Computed values

| Formula | Symmetry | Method | Volume [Å³ per atom] | observed |
|---|---|---|---|---|
| Cs$_2$S$_3$Si | No. 12 | r2SCAN+rVV10 | 32.4 | - |
| Cu$_2$GeSe$_3$TeZn | No. 8 | r2SCAN+rVV10 | 22.8 | - |
| Co$_3$P$_2$Sc | No. 12 | DFT-r2SCAN | 12.0 | - |
| olivine-type GeNaO$_4$Sm | - | DFT-HSE06 | 14.6 | GeNaO4Sm (Pna21): volume 14.31 Å³/atom (diffraction) |
| X2-scandium oxyorthosilicate | No. 15 | r2SCAN+rVV10 | 11.6 | - |
| AgSc$_2$Se | No. 194 | DFT-r2SCAN | 21.2 | - |
| ordered Ba$_2$Ge$_{0.5}$Si$_{0.5}$Se$_4$ | No. 26 | r2SCAN+rVV10 | 29.9 | - |
| CaO$_6$SnTi$_2$ | No. 38 | DFT-PBEsol | 12.6 | - |
| Li$_2$O$_9$Ti$_4$ | No. 165 | DFT-HSE06 | 10.0 | - |
| Hf$_2$N$_4$Zr | No. 63 | DFT-r2SCAN | 12.0 | - |
| O$_{32}$RaSr$_{23}$Zr$_4$ | No. 65 | DFT-r2SCAN | 17.6 | - |
| Hf$_2$IrTc | No. 225 | DFT-r2SCAN | 17.1 | - |